DFT results

With r²SCAN, we obtain for RbCa2Cl5 [Immm] (at 4.5 GPa) a mean atomic volume of 24 Å³/atom.

Calculations on MgAl2S4 [P-42m] with LDA yield a lowest optical-branch frequency at the BZ center (negative for an imaginary mode) of 126.1 cm^-1.

With rev-vdW-DF2+U, we obtain for CaNi4O8 [R-3m] (-0.5% uniaxial strain along [0001]) a magnetic moment of 0.2 μB per atom.

Calculations on Pb2Co [I4/mcm, no. 140] with vdW-DF3-opt1 yield a density of states within about 0.2 eV of the Fermi energy of 0.810 states/eV per atom.

With HISS, we obtain for V2MgS4 [C2/m, no. 12] (remark: doubtful: a missing or small moment may come from starting with too little spin, or none) a mean atomic volume of 16 Å³/atom.

Calculations on Li3Cs3As2 [R-3m, no. 166] with PBEsol yield a c33 of 24.94 GPa, a c44 of 8.23 GPa, an isotropic Poisson ratio (VRH) of 0.342, a polycrystalline longitudinal sound velocity of 2.516 km/s, a transverse sound velocity vt of the polycrystalline aggregate of 1.234 km/s and a Debye temperature from elastic wave velocities of 128.9 K.

With rev-vdW-DF2, we obtain for PtTe [P42/mmc, no. 131] a density of states within about 0.2 eV of the Fermi energy of 0.207 states/eV per atom.

With r²SCAN, we obtain for SnIn2CaO6 [R3, no. 146] (-0.75% biaxial strain in the (10-10) plane) an elastic strain energy of 1.079 meV/atom and an average in-plane normal stress (+ tensile, − compressive) of -1.778 GPa.

Calculations on Zn4HgSTe4 [I-4, no. 82] with r²SCAN yield an enthalpy of formation of -0.5 eV atom⁻¹.

With HSE06, we obtain for SnSeTe [P-3m1, no. 164] (+1.5% biaxial strain in the (0001) plane) (remark: doubtful) a density of states within about 0.2 eV of the Fermi energy of 0.421 states/eV per atom.

Calculations on Pt2GeSi [Cm, no. 8] (on the lattice of Sn2GeSi) with LDA (remark: doubtful) yield a mean carrier speed at the Fermi energy of 6.857 10⁵ m/s.

Measurements on unstrained MgTe (P63mc) find a volume of 33.00 Å³/atom (diffraction). Calculations on MgTe [F-43m] (-3% biaxial strain in the (111) plane) with PET-OMAD-S (machine-learned potential) yield a mean atomic volume of 32 Å³/atom.

With HSE06, we obtain for MgSnPbTe3 [Imm2] a computed minimum direct energy gap of 1.225 eV.

Calculations on GaAlAsSb [Pmc21] (+0.5% biaxial strain in the (100) plane) with PET-MAD-S 1.6+D3(BJ) (machine-learned potential) (remark: without LO-TO splitting) yield a highest-frequency Γ mode without LO–TO splitting of 357 cm^-1.

Calculations on CuNb2C [R-3m, no. 166] (on the lattice of Nb2AuC) with PBEsol (remark: without LO-TO splitting) yield a highest-frequency Γ mode without LO–TO splitting of 631 cm^-1.

Calculations on Al3Cu2NiTiY2 [Amm2, no. 38] with SevenNet-l3i5 (machine-learned potential) yield a lowest optical-branch frequency at the BZ center (negative for an imaginary mode) of 95.52 cm^-1.